We ran PBEsol on Ta2Mo2CN3 [P3m1] and found that its volume is 10 Å³/atom.
When ZnBe2S3 [Cc] is calculated with MS-PBEl, the volume is 16 Å³/atom.
When GdCoPbSi2 [Aem2] is calculated with HSE06, the calculated band gap is 0.0 eV.
When Sr5N2Se2 [C2/m] is calculated with MACE-MPA-0 (machine-learned potential), the shear modulus (Hill average) is 22.49 GPa, the Young's modulus (Hill average) is 57.60 GPa, the Poisson's ratio (Hill average) is 0.280, the longitudinal speed of sound in a polycrystal is 4.173 km/s, the transverse speed of sound in a polycrystal is 2.306 km/s and the elastic Debye temperature is 254.3 K.
When Pd2PtSn4 [C2/m] is calculated with MACE-MPA-0 (machine-learned potential), the volume is 22 Å³/atom.
When MoMn3B4 [Pm] is calculated with r2SCAN, the magnetic moment is 0.9 μB/atom.
We ran PET-OMat-S (machine-learned potential) on Mo4AlGeC2 [P-6m2] and found that its formation energy is -0.2 eV/atom.
When Pb6CdSTe6 [R3m] is calculated with GFN1-xTB (tight binding), the volume is 29 Å³/atom.
We ran PET-OMat-S (machine-learned potential) on tetragonal CaTiO3 [I4/mcm] (-4.5% (001) biaxial strain) and found that its volume is 11 Å³/atom. Measurements on unstrained CaTiO3 (I4/mcm) find a volume of 11.76 Å³/atom (298 K, diffraction).
We ran PET-OMAD-S (machine-learned potential) on CuInGa4Se8 [P-42m] (remark: without LO-TO splitting) and found that its highest zone-center phonon is 275 cm-1.
When TiCoSi [F-43m] is calculated with SevenNet-l3i5 (machine-learned potential), the lowest optical phonon at the zone centre (negative if imaginary) is 265.4 cm⁻¹.
When Ba3ZnAlSn2 [Imm2] is calculated with PBEsol, the lowest optical phonon at the zone centre (negative if imaginary) is 40.21 cm⁻¹.
We ran PBEsol on MgCoGaO4 [Imma] and found that its formation energy is -1.9 eV/atom.
We ran r2SCAN on CoMo2Si2 [C2/m] (constrained to the CoTi2Si2 lattice) and found that its mean distance to the nearest neighbour is 2.358 Å and its mean distance from the Mo site to its first shell of neighbours is 2.690 Å.
When VOI [P2/c] is calculated with rVV10, the mean distance from the V site to its 4 nearest neighbours is 2.062 Å.
We ran TASK on Ag3AsS4 [Pmn21] and found that its calculated smallest direct gap is 1.433 eV.